Calculated properties

## BaLaTi<sub>2</sub>O<sub>6</sub> in P4/mmm, no. 123
DFT-PBE results
V/N: 12.7 Å³/atom

## MnInF<sub>3</sub> in Pm-3m, no. 221
r2SCAN+U results
calculated direct band gap: 3.32 eV

## NaCdF<sub>3</sub> in P-31c, no. 163
DFT-r2SCAN results
formation energy per atom: -2.64 eV/atom

## double perovskite Cs<sub>2</sub>AgAuCl<sub>6</sub> in I4/mmm, no. 139
DFT-r2SCAN results
V/N: 29.7 Å³/atom
experiment: volume 29.98 Å³/atom (diffraction)

## Ca<sub>2</sub>Au<sub>3</sub>Al in P6<sub>3</sub>/mmc, no. 194
DFT-PBE results
V/N: 21.2 Å³/atom

## CeOF in P4/nmm
DFT-r2SCAN results
net magnetic moment μ: 0.33 Bohr magnetons per atom

## SrBr<sub>2</sub> in Pnma, no. 62
DFT-r2SCAN results
net magnetic moment μ: 0.00 Bohr magnetons per atom

## KLiS in P4/nmm, no. 129
DFT-HSE06 results
calculated energy band gap: 4.17 eV

## NaSr<sub>2</sub>OsO<sub>6</sub> in P2<sub>1</sub>/c, no. 14
DFT-r2SCAN results
calculated energy band gap: 0.07 eV

## LiHfIrPb in F-43m, no. 216
DFT-r2SCAN results
V/N: 17.3 Å³/atom

## BeAlCrO<sub>4</sub> in C2/m, no. 12
DFT-PBE results
B<sub>0</sub>: 197 GPa

## CsCrF<sub>4</sub> in C2/c, no. 15
r2SCAN+U+rVV10 results
V/N: 19.1 Å³/atom
experiment: CsCrF4 (P-62m): volume 17.28 Å³/atom (293 K, diffraction)